According to PET-OMat-S (machine-learned potential), PdAuCoSn2 (P3m1) has a Voigt–Reuss–Hill shear modulus of 24.34 GPa, a VRH-averaged elastic modulus E of 67.98 GPa, an elastic stiffness coefficient c11 of 142.1 GPa, an elastic stiffness coefficient c12 of 100.7 GPa, an elastic stiffness coefficient c13 of 81.71 GPa and an elastic stiffness coefficient c33 of 170.7 GPa.

At the r2SCAN+D3(BJ) level, orthorhombic Se (Cmcm) shows a mass density of 4.498 g cm⁻³, a mean nearest-neighbour distance of 2.160 angstrom, a length of lattice vector a of 10.03 angstrom, a lattice constant b of 5.556 angstrom, a c of 4.187 angstrom and a d_avg (Se site to first-shell neighbours) of 2.160 angstrom. In the lab, Se (grey, P3121) shows a density of 4.8 g/cm³ (298 K).

According to PBEsol+D3(BJ), rhombohedral perovskite AlLaO₃ (-4.5% (0001) biaxial strain) has a volume of 9.9 Å3/atom. Measurements on unstrained AlLaO3 (R-3c) find a volume of 11.05 Å³/atom (diffraction).

At the N12 level, tetragonal HgNa₂Te₂ (I4/mmm) shows a lowest optical phonon frequency at Γ (imaginary shown as negative) of -31.59 1/cm.